Relaxed structures from a DFT study of interstitial W in ZnS (F-43m)

They can include metastable forms and reference structures, such as a clean host or a free molecule. Learned potentials proposed many of the starting structures, and made any amorphous part.

A periodic cell (S64WZn64, charge -2, atomic moments summing to 1.6 μB), relaxed in r2SCAN:
129
Lattice="-10.7802 0 10.7802 0 10.7802 10.7802 -10.7802 10.7802 0" pbc="T T T"
Zn -0.006 2.686 2.688
S -4.003 4.023 3.991
S -6.724 6.749 4.024
S -9.437 9.45 4.02
S -12.131 12.116 4.05
Zn -5.217 5.449 5.325
Zn -2.699 2.691 5.388
Zn -13.482 8.085 5.405
Zn -8.08 8.139 5.383
Zn -10.787 10.764 5.397
Zn -8.087 13.473 5.391
Zn -10.907 5.373 5.54
W -8.347 4.942 5.636
S -3.964 6.828 6.726
S -6.714 9.449 6.74
S -14.841 12.13 6.729
S -9.436 12.123 6.742
S -12.132 14.823 6.736
S -9.475 7.027 6.787
S -12.176 9.475 6.757
S -6.358 4.357 6.916
Zn -9.864 3.522 7.161
Zn -2.711 5.409 8.078
Zn -16.169 8.087 8.088
Zn -5.406 8.06 8.09
Zn -13.509 10.819 8.091
Zn -8.091 10.762 8.089
Zn -16.176 13.472 8.098
Zn -10.784 13.477 8.088
Zn -5.385 13.465 8.09
Zn -8.239 5.377 8.201
Zn -10.872 8.164 8.176
S -6.774 6.754 9.447
S -4.049 9.414 9.427
S -14.839 9.452 9.441
S -17.538 12.142 9.435
S -12.139 12.141 9.44
S -6.745 12.115 9.435
S -14.809 14.832 9.444
S -9.432 14.822 9.436
S -12.126 17.519 9.427
S -12.17 6.742 9.473
S -9.452 9.475 9.479
S -9.517 4.005 9.567
Zn -18.859 8.144 10.734
Zn -8.127 2.696 10.804
Zn -16.149 5.386 10.764
Zn -10.822 5.377 10.821
Zn -5.414 5.402 10.759
Zn -13.497 8.111 10.794
Zn -8.101 8.084 10.783
Zn -2.7 8.088 10.784
Zn -16.181 10.82 10.774
Zn -10.789 10.818 10.809
Zn -5.377 10.766 10.774
Zn -13.48 13.512 10.779
Zn -8.084 13.47 10.783
Zn -10.778 16.188 10.791
S -9.425 17.608 12.045
S -12.159 4.015 12.142
S -14.832 6.747 12.133
S -9.45 6.741 12.14
S -6.734 9.411 12.115
S -17.511 9.457 12.117
S -12.141 9.45 12.138
S -20.232 12.1 12.14
S -14.823 12.145 12.124
S -9.428 12.128 12.142
S -4.037 12.111 12.121
S -17.521 14.82 12.133
S -12.145 14.831 12.11
S -6.687 14.803 12.086
S -14.824 17.502 12.127
S -12.125 20.195 12.134
Zn -8.024 16.226 13.297
Zn -13.462 5.387 13.45
Zn -8.091 5.39 13.47
Zn -16.162 8.124 13.46
Zn -10.786 8.087 13.471
Zn -8.088 10.735 13.453
Zn -18.875 10.79 13.468
Zn -13.475 10.817 13.48
Zn -16.173 13.489 13.475
Zn -10.801 13.466 13.477
Zn -5.383 13.454 13.467
Zn -13.456 16.182 13.497
Zn -10.786 18.841 13.49
Zn -16.165 18.856 13.47
Zn -13.471 21.547 13.463
S -9.623 15.138 14.429
S -12.132 6.741 14.815
S -9.444 9.414 14.814
S -14.817 9.454 14.812
S -6.677 12.02 14.758
S -17.518 12.129 14.822
S -12.137 12.138 14.84
S -20.22 14.817 14.826
S -14.831 14.82 14.823
S -17.522 17.512 14.826
S -14.812 20.194 14.819
S -12.146 17.536 14.859
Zn -8.038 13.287 16.112
Zn -10.786 5.395 16.166
Zn -13.433 8.144 16.161
Zn -8.089 8.088 16.172
Zn -16.165 10.788 16.177
Zn -10.795 10.766 16.178
Zn -13.505 13.474 16.209
Zn -16.166 16.169 16.175
Zn -16.155 21.518 16.17
S -12.132 9.446 17.531
S -9.432 11.983 17.512
S -14.839 12.099 17.535
S -17.521 14.816 17.524
S -20.218 17.514 17.522
S -14.837 17.521 17.535
S -17.512 20.195 17.527
S -12.269 14.779 17.604
Zn -10.784 8.106 18.867
Zn -13.434 10.825 18.937
Zn -18.863 16.174 18.869
Zn -13.519 16.157 18.906
Zn -18.876 21.549 18.875
S -12.08 12.168 20.16
S -14.839 14.794 20.244
S -17.512 17.521 20.215
S -20.229 20.228 20.215
Zn -10.858 10.825 21.516
Zn -13.426 13.391 21.508

A periodic cell (S27WZn27, charge -1, atomic moments summing to 2.4 μB), relaxed in r2SCAN with forces of up to 0.21 eV/Å left:
55
Lattice="-8.0852 0 8.0852 0 8.0852 8.0852 -8.0852 8.0852 0" pbc="T T T"
Zn -0.042 2.692 2.704
Zn -2.754 5.306 2.717
Zn -5.417 8.078 2.718
S -9.478 9.419 4.04
S -4.097 3.982 4.07
S -6.785 6.732 4.091
Zn -5.31 5.42 5.397
Zn -2.706 8.025 5.397
Zn -8.12 8.177 5.425
Zn -10.808 10.757 5.411
Zn -5.402 10.773 5.435
Zn -8.103 13.433 5.411
W -8.27 4.788 5.561
S -4.022 6.757 6.774
S -9.47 6.875 6.786
S -12.17 9.39 6.756
S -6.736 9.418 6.788
S -9.465 12.091 6.77
S -6.443 4.306 7.059
Zn -9.859 3.455 7.163
Zn -8.107 10.758 8.114
Zn -5.42 13.387 8.144
Zn -10.812 13.462 8.123
Zn -8.096 16.118 8.093
Zn -10.875 8.098 8.178
Zn -5.337 8.128 8.175
Zn -13.476 10.693 8.151
Zn -8.165 5.456 8.258
S -3.984 9.485 9.379
S -9.462 14.844 9.419
S -9.478 4.01 9.484
S -12.185 6.688 9.486
S -6.732 6.762 9.487
S -14.861 9.386 9.464
S -9.446 9.384 9.475
S -12.153 12.077 9.459
S -6.764 12.062 9.495
Zn -2.786 8.122 10.731
Zn -5.356 10.656 10.749
Zn -8.094 13.495 10.708
Zn -8.132 7.998 10.814
Zn -10.849 10.68 10.777
Zn -13.49 13.458 10.801
S -9.772 12.389 11.821
S -9.48 6.643 12.137
S -6.685 9.261 12.074
S -14.835 12.085 12.144
S -12.175 14.842 12.139
S -12.161 9.38 12.169
Zn -8.038 10.463 13.408
Zn -13.51 16.088 13.522
Zn -10.954 13.522 13.57
S -9.431 9.247 14.814
S -12.184 12.08 14.884
S -14.83 14.733 14.873

A periodic cell (S64WZn64, charge -1, atomic moments summing to 2.4 μB), relaxed in r2SCAN with forces of up to 0.12 eV/Å left:
129
Lattice="-10.7802 0 10.7802 0 10.7802 10.7802 -10.7802 10.7802 0" pbc="T T T"
Zn -8.086 10.772 2.695
W -5.976 5.247 2.898
S -3.878 4.008 3.998
S -9.465 9.434 4.03
S -12.104 12.106 4.029
S -6.454 7.094 4.361
Zn -7.307 3.639 4.473
Zn -8.181 8.133 5.443
Zn -10.783 10.779 5.396
Zn -5.387 10.757 5.389
Zn -13.428 13.421 5.424
Zn -5.335 5.324 5.542
S -9.464 6.725 6.749
S -12.133 9.428 6.738
S -14.824 12.114 6.746
S -9.43 12.125 6.736
S -12.101 14.81 6.738
S -6.745 4.016 6.807
S -3.966 6.731 6.767
S -6.749 9.448 6.759
Zn -8.085 5.378 8.084
Zn -10.789 8.085 8.093
Zn -5.382 8.068 8.056
Zn -13.477 10.775 8.088
Zn -8.084 10.78 8.089
Zn -16.192 13.449 8.104
Zn -10.776 13.466 8.088
Zn -5.382 13.461 8.084
Zn -13.452 16.145 8.095
Zn -8.084 16.165 8.085
S -9.431 4.022 9.415
S -12.127 6.734 9.436
S -6.736 6.74 9.423
S -14.825 9.425 9.436
S -9.435 9.429 9.433
S -4.04 9.421 9.404
S -17.53 12.094 9.435
S -12.13 12.121 9.435
S -6.743 12.111 9.417
S -14.824 14.81 9.429
S -9.447 14.824 9.433
S -12.141 17.523 9.412
Zn -10.747 5.379 10.748
Zn -8.144 13.431 10.749
Zn -8.081 2.689 10.758
Zn -5.394 5.388 10.765
Zn -13.464 8.096 10.771
Zn -8.073 8.087 10.774
Zn -2.709 8.084 10.764
Zn -16.183 10.78 10.777
Zn -10.779 10.775 10.78
Zn -5.38 10.769 10.756
Zn -13.497 13.467 10.775
Zn -10.849 16.154 10.754
Zn -8.096 18.852 10.79
S -6.447 14.556 11.825
S -9.588 17.589 12.05
S -12.077 4.016 12.082
S -14.8 6.708 12.14
S -9.42 6.732 12.115
S -17.523 9.427 12.121
S -12.119 9.424 12.124
S -6.734 9.437 12.116
S -20.2 12.108 12.114
S -14.828 12.115 12.128
S -9.45 12.12 12.136
S -3.951 12.058 12.068
S -17.517 14.813 12.119
S -12.167 14.809 12.116
S -14.833 17.514 12.12
S -12.137 20.215 12.093
Zn -13.351 5.374 13.457
Zn -10.744 8.1 13.473
Zn -5.395 8.091 13.467
Zn -16.118 8.183 13.461
Zn -13.442 10.802 13.474
Zn -8.073 10.79 13.487
Zn -5.281 13.3 13.477
Zn -10.841 13.446 13.474
Zn -21.539 13.456 13.456
Zn -16.173 13.471 13.472
Zn -18.858 16.166 13.466
Zn -13.49 16.17 13.473
Zn -8.417 16.224 13.457
Zn -10.854 18.887 13.481
Zn -13.452 21.53 13.47
S -12.084 6.75 14.82
S -9.424 9.437 14.822
S -14.756 9.476 14.823
S -17.516 12.112 14.821
S -12.133 12.104 14.842
S -6.718 12.098 14.809
S -20.204 14.809 14.813
S -14.83 14.813 14.824
S -9.635 14.802 14.848
S -17.517 17.514 14.817
S -12.174 17.533 14.831
S -14.831 20.218 14.817
Zn -13.454 8.086 16.163
Zn -8.084 8.094 16.165
Zn -10.717 10.828 16.229
Zn -5.414 10.783 16.173
Zn -18.859 13.469 16.167
Zn -13.474 13.466 16.17
Zn -21.54 16.166 16.167
Zn -16.174 16.168 16.167
Zn -10.851 16.176 16.197
Zn -13.506 18.88 16.17
S -9.346 12.19 17.431
S -12.11 9.424 17.505
S -14.825 12.111 17.512
S -17.515 14.813 17.522
S -12.139 14.797 17.53
S -20.203 17.51 17.518
S -14.833 17.517 17.518
S -17.524 20.208 17.52
Zn -13.455 10.768 18.848
Zn -8.152 10.825 18.802
Zn -10.712 13.404 18.786
Zn -13.445 16.173 18.83
Zn -10.776 8.093 18.862
Zn -16.184 18.877 18.854
S -14.757 14.807 20.147
S -12.099 12.111 20.182
S -17.521 17.521 20.204
S -20.193 20.197 20.202
Zn -16.101 16.183 21.436
Zn -10.766 10.768 21.528
Zn -13.436 13.462 21.514

A periodic cell (S64WZn64, charge -1, atomic moments summing to 2.4 μB), relaxed in r2SCAN with forces of up to 0.13 eV/Å left:
129
Lattice="-10.7802 0 10.7802 0 10.7802 10.7802 -10.7802 10.7802 0" pbc="T T T"
Zn -2.692 5.376 2.689
S -4.04 4.033 4.037
S -9.442 9.469 4.017
S -12.132 12.132 4.041
S -6.752 6.761 4.06
Zn -5.272 5.458 5.373
Zn -13.491 8.099 5.401
Zn -8.085 8.194 5.393
Zn -10.785 10.795 5.386
Zn -13.477 13.473 5.393
Zn -10.779 16.167 5.389
W -8.25 4.779 5.547
S -3.975 6.807 6.741
S -12.14 9.455 6.739
S -14.824 12.106 6.731
S -9.433 12.131 6.742
S -12.133 14.821 6.739
S -9.437 6.901 6.75
S -6.709 9.469 6.75
S -6.41 4.349 7.033
Zn -9.844 3.458 7.147
Zn -2.698 5.398 8.089
Zn -10.834 8.14 8.141
Zn -5.362 8.11 8.091
Zn -13.48 10.783 8.094
Zn -8.078 10.795 8.094
Zn -16.134 13.412 8.13
Zn -10.782 13.48 8.088
Zn -8.083 16.167 8.085
Zn -8.133 5.487 8.24
S -14.827 9.429 9.438
S -9.43 9.454 9.447
S -4.021 9.451 9.427
S -17.527 12.108 9.435
S -12.127 12.127 9.435
S -6.733 12.132 9.441
S -14.802 14.816 9.447
S -9.432 14.82 9.439
S -12.125 17.515 9.434
S -9.446 4.052 9.472
S -12.145 6.735 9.451
S -6.708 6.815 9.481
Zn -18.86 8.126 10.745
Zn -8.102 2.708 10.766
Zn -10.797 5.369 10.789
Zn -5.386 5.394 10.774
Zn -13.487 8.082 10.792
Zn -8.091 8.102 10.801
Zn -2.689 8.1 10.776
Zn -16.171 10.785 10.784
Zn -10.788 10.78 10.785
Zn -5.364 10.786 10.777
Zn -13.476 13.481 10.781
Zn -8.087 13.473 10.784
Zn -10.78 16.178 10.787
Zn -5.386 16.156 10.78
S -12.143 4.032 12.132
S -14.834 6.733 12.139
S -9.434 6.727 12.123
S -17.517 9.443 12.131
S -12.133 9.428 12.133
S -6.712 9.415 12.11
S -20.219 12.132 12.115
S -14.822 12.126 12.129
S -9.424 12.103 12.129
S -4.024 12.136 12.114
S -17.511 14.82 12.12
S -12.142 14.816 12.108
S -6.731 14.812 12.129
S -14.807 17.513 12.118
S -9.433 17.587 12.066
S -12.12 20.228 12.111
Zn -8.098 10.699 13.442
Zn -10.827 13.406 13.436
Zn -8.068 16.233 13.364
Zn -10.78 2.696 13.461
Zn -8.082 5.384 13.467
Zn -16.162 8.11 13.467
Zn -10.786 8.055 13.463
Zn -18.873 10.813 13.455
Zn -13.48 10.782 13.476
Zn -2.689 10.783 13.454
Zn -16.168 13.486 13.474
Zn -5.384 13.453 13.471
Zn -13.463 16.175 13.477
Zn -16.158 18.849 13.466
Zn -10.784 18.887 13.454
S -9.737 15.126 14.488
S -6.633 11.94 14.72
S -12.132 6.725 14.822
S -14.826 9.441 14.824
S -9.441 9.383 14.805
S -17.513 12.134 14.821
S -12.132 12.105 14.832
S -20.212 14.818 14.82
S -14.813 14.819 14.818
S -17.511 17.504 14.818
S -12.168 17.59 14.804
S -14.801 20.193 14.802
Zn -8.003 13.129 16.087
Zn -13.438 8.126 16.165
Zn -10.797 10.721 16.161
Zn -16.149 10.812 16.181
Zn -18.863 13.478 16.17
Zn -13.462 13.485 16.187
Zn -16.16 16.164 16.169
Zn -10.935 16.252 16.232
Zn -18.862 18.849 16.167
Zn -16.135 21.479 16.185
S -12.131 9.43 17.535
S -9.422 11.929 17.507
S -14.808 12.131 17.527
S -17.514 14.818 17.52
S -12.173 14.822 17.543
S -20.213 17.508 17.52
S -14.817 17.507 17.523
S -17.5 20.164 17.527
Zn -10.78 8.089 18.867
Zn -13.405 10.848 18.924
Zn -16.155 13.476 18.867
Zn -13.488 16.148 18.887
Zn -16.16 18.836 18.873
Zn -18.857 21.502 18.882
S -12.04 12.213 20.129
S -14.827 14.81 20.234
S -17.517 17.506 20.22
S -20.23 20.21 20.22
Zn -10.838 10.846 21.495
Zn -13.408 13.413 21.496

A periodic cell (S27WZn27, charge +4, atomic moments summing to 1.7 μB), relaxed in r2SCAN with forces of up to 0.17 eV/Å left:
55
Lattice="-8.0852 0 8.0852 0 8.0852 8.0852 -8.0852 8.0852 0" pbc="T T T"
Zn -2.555 2.529 0.146
Zn -0.184 0.157 0.154
Zn -5.417 5.407 0.299
Zn -2.552 0.152 2.528
Zn -0.182 2.521 2.524
Zn -5.391 2.723 2.712
Zn -8.071 5.394 2.717
Zn -2.738 5.372 2.718
Zn -5.413 8.052 2.723
S -4.061 4.036 4.042
S -6.745 6.717 4.042
S -9.445 9.417 4.076
Zn -5.407 0.325 5.386
Zn -8.075 2.721 5.392
Zn -2.737 2.725 5.377
Zn -10.49 5.406 5.372
Zn -5.406 5.383 5.385
Zn -0.327 5.399 5.389
Zn -8.063 8.05 5.377
Zn -2.746 8.045 5.385
Zn -5.413 10.483 5.375
S -6.748 4.031 6.727
S -4.062 6.716 6.721
S -9.413 6.764 6.773
S -6.784 9.395 6.766
S -12.099 9.454 6.776
S -9.471 12.082 6.766
Zn -8.068 5.37 8.05
Zn -2.744 5.387 8.042
Zn -5.397 8.044 8.038
Zn -5.415 2.722 8.053
Zn -10.77 8.101 8.101
Zn -8.112 10.763 8.096
S -9.45 4.063 9.423
S -6.793 6.767 9.395
S -14.803 9.417 9.429
S -9.45 9.435 9.425
S -4.095 9.417 9.418
S -12.108 12.081 9.4
S -9.452 14.772 9.425
S -12.1 6.766 9.46
S -6.783 12.085 9.455
Zn -5.399 5.398 10.462
Zn -8.123 8.109 10.746
Zn -10.777 10.766 10.762
S -9.476 6.767 12.076
S -12.108 9.396 12.087
S -6.793 9.457 12.077
S -9.418 12.086 12.09
S -12.158 14.801 12.134
S -14.808 12.145 12.151
W -13.499 13.501 13.464
S -9.456 9.419 14.775
S -12.185 12.152 14.774
S -14.83 14.802 14.804

A periodic cell (S64WZn64, charge +2, atomic moments summing to 1.7 μB), relaxed in r2SCAN with forces of up to 0.14 eV/Å left:
129
Lattice="-10.7802 0 10.7802 0 10.7802 10.7802 -10.7802 10.7802 0" pbc="T T T"
Zn -0.015 0.02 0.015
Zn -2.686 2.69 0.011
Zn -2.682 0.02 2.683
Zn -5.381 2.708 2.695
Zn -0.014 2.687 2.683
Zn -8.083 5.4 2.7
Zn -2.7 5.386 2.697
Zn -10.779 8.095 2.697
Zn -5.397 8.084 2.701
Zn -8.094 10.778 2.698
S -4.041 4.044 4.042
S -6.739 6.739 4.045
S -9.436 9.434 4.041
S -12.126 12.129 4.047
Zn -5.352 0.05 5.353
Zn -8.086 2.722 5.389
Zn -2.696 2.704 5.381
Zn -10.776 5.401 5.393
Zn -5.39 5.394 5.387
Zn -0.009 5.362 5.367
Zn -8.088 8.089 5.388
Zn -2.709 8.085 5.392
Zn -10.778 10.779 5.384
Zn -5.397 10.775 5.393
S -6.74 4.053 6.736
S -9.431 6.739 6.737
S -4.049 6.739 6.737
S -12.139 9.419 6.732
S -6.74 9.429 6.737
S -14.824 12.142 6.742
S -9.42 12.136 6.731
S -12.127 14.83 6.737
Zn -8.125 0.05 8.124
Zn -10.782 2.707 8.095
Zn -5.395 2.719 8.082
Zn -8.088 5.394 8.086
Zn -2.705 5.399 8.079
Zn -10.774 8.084 8.08
Zn -5.391 8.09 8.086
Zn -0.015 8.127 8.119
Zn -13.437 10.823 8.053
Zn -8.083 10.775 8.08
Zn -2.701 10.78 8.094
Zn -10.826 13.43 8.052
Zn -16.02 8.331 8.236
Zn -8.321 15.985 8.273
S -9.435 4.045 9.435
S -12.137 6.732 9.417
S -6.739 6.739 9.429
S -9.431 9.43 9.427
S -4.042 9.433 9.435
S -17.516 12.141 9.431
S -12.129 12.121 9.447
S -6.733 12.134 9.419
S -14.827 14.834 9.432
S -12.128 17.524 9.424
S -14.72 9.524 9.537
S -9.544 14.701 9.552
Zn -8.097 2.705 10.78
Zn -10.779 5.387 10.777
Zn -5.398 5.399 10.773
Zn -13.433 8.046 10.823
Zn -8.083 8.085 10.769
Zn -2.698 8.098 10.778
Zn -16.205 10.822 10.819
Zn -10.772 10.771 10.775
Zn -5.383 10.78 10.777
Zn -8.047 13.428 10.827
Zn -13.487 13.488 10.769
Zn -10.826 16.208 10.823
S -12.13 4.05 12.127
S -14.839 6.732 12.12
S -9.423 6.736 12.132
S -17.526 9.419 12.118
S -12.125 9.435 12.132
S -6.739 9.426 12.131
S -20.21 12.13 12.131
S -14.811 12.121 12.126
S -9.441 12.122 12.133
S -4.048 12.131 12.126
S -17.523 14.831 12.131
S -12.127 14.811 12.129
S -6.736 14.837 12.12
S -14.834 17.525 12.13
S -9.419 17.527 12.116
S -12.128 20.213 12.13
Zn -10.816 8.053 13.442
Zn -8.057 10.82 13.441
Zn -16.208 13.43 13.429
Zn -13.434 16.209 13.43
Zn -8.113 5.364 13.471
Zn -5.361 8.124 13.468
Zn -13.483 10.771 13.484
Zn -10.773 13.484 13.483
S -9.509 9.508 14.748
S -14.704 14.699 14.711
S -12.126 6.735 14.835
S -14.831 9.431 14.825
S -17.528 12.137 14.837
S -12.124 12.122 14.814
S -6.742 12.141 14.825
S -20.225 14.819 14.815
S -9.436 14.835 14.821
S -12.14 17.528 14.836
S -14.821 20.233 14.818
S -17.473 17.474 14.874
Zn -15.98 15.983 15.937
Zn -8.216 8.295 16.055
Zn -10.818 10.821 16.198
Zn -13.429 13.428 16.209
Zn -18.885 13.497 16.153
Zn -13.495 18.89 16.151
S -12.128 9.427 17.517
S -14.838 12.134 17.524
S -9.433 12.141 17.513
S -12.135 14.836 17.52
S -17.519 14.951 17.516
W -17.546 17.547 17.491
S -14.947 17.503 17.507
S -20.17 17.476 17.565
S -17.482 20.23 17.555
Zn -16.155 13.492 18.881
Zn -13.487 16.151 18.882
S -17.53 17.504 20.089
S -12.131 12.131 20.209
S -14.821 14.82 20.217
S -20.22 20.233 20.217
Zn -16.155 16.152 21.55
Zn -18.886 18.89 21.541

A periodic cell (S64WZn64), relaxed in r2SCAN:
129
Lattice="-10.7802 0 10.7802 0 10.7802 10.7802 -10.7802 10.7802 0" pbc="T T T"
Zn -2.691 0.014 2.689
Zn -5.388 2.7 2.696
Zn -8.086 5.395 2.693
Zn -2.697 5.389 2.697
Zn -10.781 8.091 2.695
Zn -5.394 8.086 2.692
Zn -8.09 10.782 2.697
S -4.044 4.044 4.045
S -6.738 6.737 4.043
S -9.432 9.431 4.045
S -12.126 12.132 4.043
Zn -8.084 2.696 5.391
Zn -2.695 2.699 5.389
Zn -10.783 5.395 5.39
Zn -5.392 5.393 5.392
Zn -8.085 8.086 5.391
Zn -2.692 8.085 5.393
Zn -10.78 10.782 5.387
Zn -5.393 10.785 5.392
S -6.738 4.042 6.739
S -9.433 6.737 6.738
S -4.043 6.737 6.739
S -12.128 9.428 6.729
S -6.738 9.431 6.738
S -14.823 12.131 6.735
S -9.429 12.127 6.731
S -12.129 14.823 6.737
Zn -10.781 2.7 8.088
Zn -5.391 2.696 8.085
Zn -8.084 5.393 8.084
Zn -2.693 5.394 8.086
Zn -10.784 8.086 8.082
Zn -5.391 8.086 8.085
Zn -13.455 10.8 8.061
Zn -8.083 10.785 8.083
Zn -2.697 10.782 8.089
Zn -10.809 13.445 8.067
Zn -16.043 8.217 8.213
Zn -8.226 16.032 8.226
S -9.431 4.044 9.432
S -12.13 6.729 9.426
S -6.737 6.737 9.434
S -9.425 9.424 9.425
S -4.044 9.431 9.432
S -17.522 12.131 9.434
S -12.131 12.118 9.444
S -6.731 12.128 9.429
S -14.827 14.828 9.428
S -12.131 17.522 9.436
S -14.755 9.491 9.502
S -9.506 14.737 9.51
Zn -10.786 0.014 10.785
Zn -13.478 2.703 10.779
Zn -8.087 2.7 10.781
Zn -10.779 5.389 10.779
Zn -5.39 5.394 10.783
Zn -13.451 8.059 10.806
Zn -8.083 8.085 10.784
Zn -2.695 8.09 10.781
Zn -16.197 10.8 10.802
Zn -10.772 10.769 10.773
Zn -5.387 10.782 10.779
Zn -8.065 13.444 10.812
Zn -13.484 13.482 10.772
Zn -10.805 16.19 10.806
S -12.129 4.046 12.127
S -14.83 6.729 12.127
S -9.425 6.729 12.13
S -17.528 9.428 12.129
S -12.126 9.434 12.13
S -6.728 9.428 12.128
S -20.213 12.133 12.131
S -14.812 12.118 12.125
S -9.441 12.117 12.134
S -4.043 12.133 12.125
S -17.519 14.823 12.127
S -12.127 14.808 12.129
S -6.735 14.825 12.13
S -14.82 17.521 12.126
S -9.435 17.523 12.131
S -12.128 20.218 12.128
Zn -16.19 13.444 13.447
Zn -10.782 2.701 13.474
Zn -10.802 8.058 13.455
Zn -13.483 10.769 13.484
Zn -8.058 10.799 13.457
Zn -10.772 13.482 13.484
Zn -18.853 16.174 13.499
Zn -13.451 16.19 13.451
Zn -16.158 18.869 13.494
S -14.746 14.736 14.749
S -12.126 6.729 14.832
S -14.831 9.424 14.831
S -9.497 9.49 14.759
S -17.526 12.127 14.827
S -12.122 12.117 14.815
S -6.732 12.131 14.825
S -20.218 14.827 14.819
S -9.428 14.828 14.829
S -17.487 17.508 14.828
S -12.126 17.523 14.821
S -14.817 20.231 14.814
Zn -8.21 8.216 16.046
Zn -16.03 16.032 16.029
Zn -10.8 10.799 16.198
Zn -13.444 13.443 16.191
Zn -18.868 13.502 16.169
Zn -21.537 16.175 16.185
Zn -13.496 18.873 16.157
Zn -16.17 21.55 16.173
S -12.129 9.428 17.528
S -14.827 12.127 17.525
S -9.431 12.131 17.523
S -17.52 14.839 17.515
S -12.127 14.825 17.521
S -20.208 17.511 17.548
W -17.52 17.531 17.517
S -14.832 17.515 17.489
S -17.514 20.22 17.523
Zn -16.172 13.503 18.863
Zn -13.501 16.178 18.851
Zn -21.543 18.87 18.879
Zn -18.864 21.55 18.866
S -12.132 12.133 20.213
S -14.822 14.829 20.215
S -17.547 17.517 20.206
S -20.222 20.231 20.221
Zn -16.185 16.179 21.535
Zn -18.88 18.873 21.541

A periodic cell (S64WZn64, charge +1, atomic moments summing to 0.9 μB), relaxed in r2SCAN with forces of up to 0.12 eV/Å left:
129
Lattice="-10.7802 0 10.7802 0 10.7802 10.7802 -10.7802 10.7802 0" pbc="T T T"
Zn -0.012 0.021 0.01
Zn -2.686 0.022 2.685
Zn -5.381 2.704 2.695
Zn -8.084 5.395 2.699
Zn -2.696 5.388 2.696
Zn -10.782 8.095 2.693
Zn -5.396 8.091 2.703
Zn -8.093 10.786 2.701
S -4.04 4.047 4.042
S -6.741 6.74 4.046
S -9.437 9.435 4.039
S -12.123 12.135 4.045
Zn -5.368 0.018 5.376
Zn -8.084 2.708 5.392
Zn -2.694 2.704 5.382
Zn -10.776 5.396 5.391
Zn -5.389 5.396 5.389
Zn -8.087 8.095 5.388
Zn -2.703 8.091 5.395
Zn -10.774 10.787 5.383
Zn -5.396 10.788 5.395
S -6.737 4.049 6.738
S -9.429 6.74 6.735
S -4.045 6.74 6.741
S -12.129 9.423 6.724
S -6.737 9.435 6.738
S -14.822 12.137 6.738
S -9.416 12.143 6.726
S -12.128 14.831 6.733
Zn -13.453 10.799 8.049
Zn -10.823 13.432 8.049
Zn -8.105 0.019 8.106
Zn -10.781 2.704 8.094
Zn -5.391 2.708 8.084
Zn -13.479 5.388 8.092
Zn -8.086 5.395 8.086
Zn -2.7 5.395 8.084
Zn -10.773 8.091 8.079
Zn -5.388 8.095 8.087
Zn -8.081 10.787 8.08
Zn -2.702 10.786 8.092
Zn -10.772 18.876 8.116
Zn -16.041 8.228 8.211
Zn -8.307 16.046 8.306
S -9.434 4.047 9.434
S -12.124 6.74 9.425
S -6.734 6.74 9.43
S -9.428 9.439 9.428
S -4.039 9.435 9.437
S -17.52 12.137 9.432
S -12.135 12.111 9.434
S -6.725 12.143 9.415
S -14.822 14.825 9.435
S -12.13 17.517 9.436
S -14.754 9.489 9.503
S -9.539 14.698 9.541
Zn -13.472 2.698 10.784
Zn -8.094 2.704 10.781
Zn -16.163 5.388 10.775
Zn -10.78 5.388 10.78
Zn -5.391 5.396 10.776
Zn -13.442 8.058 10.814
Zn -8.079 8.091 10.773
Zn -2.694 8.095 10.782
Zn -16.21 10.8 10.802
Zn -10.774 10.776 10.776
Zn -5.384 10.786 10.774
Zn -8.047 13.432 10.824
Zn -13.485 13.471 10.771
Zn -10.822 16.187 10.822
Zn -8.117 18.877 10.771
S -12.128 4.047 12.128
S -14.831 6.74 12.132
S -9.424 6.74 12.124
S -17.533 9.423 12.126
S -12.127 9.436 12.129
S -6.723 9.423 12.131
S -20.212 12.134 12.132
S -14.824 12.111 12.12
S -9.431 12.111 12.137
S -4.045 12.135 12.123
S -17.522 14.83 12.126
S -12.128 14.792 12.129
S -6.732 14.831 12.129
S -14.82 17.518 12.126
S -9.435 17.518 12.13
S -12.128 20.221 12.128
Zn -10.813 8.058 13.443
Zn -16.208 13.432 13.433
Zn -13.435 16.187 13.435
Zn -10.784 2.698 13.471
Zn -8.093 5.388 13.479
Zn -13.481 10.776 13.481
Zn -8.044 10.802 13.456
Zn -10.771 13.471 13.485
Zn -16.14 18.877 13.485
S -14.717 14.699 14.718
S -12.131 6.74 14.832
S -14.828 9.44 14.828
S -9.501 9.491 14.755
S -17.531 12.143 14.84
S -12.12 12.111 14.824
S -6.732 12.137 14.827
S -20.218 14.833 14.817
S -9.433 14.825 14.823
S -12.126 17.518 14.82
S -14.815 20.235 14.815
S -17.465 17.476 14.851
Zn -8.214 8.227 16.044
Zn -15.95 16.048 15.95
Zn -13.484 18.877 16.14
Zn -10.776 5.388 16.163
Zn -10.802 10.801 16.21
Zn -13.433 13.432 16.208
Zn -18.864 13.533 16.173
S -12.126 9.422 17.532
S -14.841 12.143 17.531
S -9.431 12.137 17.521
S -12.126 14.831 17.522
S -17.52 14.973 17.518
S -14.849 17.478 17.465
W -17.519 17.552 17.518
S -17.518 20.244 17.52
S -20.185 17.476 17.572
Zn -16.174 13.534 18.862
S -12.133 12.135 20.21
S -14.817 14.833 20.218
S -17.573 17.478 20.184
S -20.223 20.235 20.221
